Calculated properties

compound & space group & case & method & remark & net spin moment [μ_B/atom] & experiment \\
\hline
BaMnGe & No. 129 & (100) facet, 3.9 Å thick layer & LDA & doubtful: this method may have relaxed the cell to another structure than the given one & 0.81 & - \\
Li₂MnFeAs₂O₈ & No. 26 & - & HSE06 & not the ground state & 0.64 & - \\
calcium ruthenium trioxide & No. 140 & - & PBEsol & - & 0.07 & - \\
ordered Mo₀.₅W₀.₅FeGa₂Ge₂ & No. 121 & - & r²SCAN & - & 0.46 & - \\
dhcp cobalt metal & - & (0001) facet, 4.0 Å thick layer & WC & - & 1.67 & - \\
CoPd₂Ni & No. 47 & - & r²SCAN & - & 0.87 & - \\
CoNiBr4 & C2/m & sheet, 2 layers & PBE+U & - & 0.83 & - \\
Li₂VAlO₄ & No. 59 & - & r2SCAN+D3(BJ)-ATM & - & 0.25 & - \\
TiCrSb₂ & - & slab model of the (101̄0) surface, slab thickness of about 14 Å & r²SCAN & doubtful & 0.64 & - \\
Ti₂CrN₃ & No. 164 & (101̄0) facet, 7.7 Å thick layer & PBEsol & - & 0.18 & - \\
elemental iron & No. 225 & (001) facet, 13.6 Å thick layer & PBE & doubtful & 1.21 & - \\
CsCl-type iron rhodium & - & - & r²SCAN & - & 2.19 & saturation moment per atom 1.85 μB (CsCl-type, polycrystal, 52.0 at.% Rh; high-temperature ferromagnetic phase, extrapolated to 0 K, magnetization) \\
ZnNiCr₄Se₈ & No. 216 & - & RPBE & doubtful & 0.72 & - \\
NbFeZn₂ & No. 123 & (110) facet, 7.7 Å thick layer & PBEsol & - & 0.63 & - \\
Mn₂CoPtNi₁₂ & No. 139 & - & PBEsol & - & 0.98 & - \\
CoAgCu & No. 156 & (112̄0) facet, 4.0 Å thick layer & r²SCAN & not the ground state & 0.68 & - \\
MoRu & No. 221 & - & PBEsol & - & 0.25 & - \\
NbV₃O₈ & No. 10 & - & r²SCAN & - & 0.33 & - \\
Sr₂FeNiO₆ & No. 123 & - & PBE & - & 0.44 & SrFe0.5Ni0.5O3 (alloy, Pm-3m): saturation moment per atom 0.36 μB (5 K, SQUID magnetometry) \\
CaBeTiPb₂ & No. 129 & (100) facet, 6.7 Å thick layer & PBE & - & 0.07 & - \\
L10 NiPd & - & - & r²SCAN & - & 0.60 & - \\
ordered Ta₀.₈Nb₀.₂C & - & slab model of the (100) surface, around 9 Å thick, {211} surface in the parent cubic setting, substitutional Ti on the outermost Ta sites & r²SCAN & - & 0.06 & - \\
BaSr₂CdFe₂O₆ & No. 8 & - & PBE & - & 0.53 & - \\
nickel monoarsenide & - & slab model of the (112̄0) surface, approx. thickness 7 Å, Mn instead of the outermost Ni & PBEsol & - & 0.70 & - \\
Ti₂VSnS₄Se₄ & - & nanosheet & PBE & - & 0.09 & - \\
Heusler Co₂FeGe & - & (110) facet, 8.0 Å thick layer & PBEsol & - & 1.27 & - \\
Mn2AsPS6 & - & sheet & PBEsol & - & 0.40 & - \\
NiFe & - & slab model of the (110) surface, ~9 Å thick ({100} of the parent cubic lattice) & PBE & - & 1.69 & - \\
Ni & Fm-3m & - & PBE & - & 0.62 & saturation moment per atom 0.606 μB (extrapolated to 0 K) \\
CsCl-type GdCd & No. 221 & (110) facet, 21.0 Å thick layer & r²SCAN & - & 3.95 & - \\
MnNiAs & F-43m & - & LDA & - & 1.33 & - \\
L12 Fe₃Ga & - & (111) facet, 4.2 Å thick layer & r²SCAN & - & 2.05 & - \\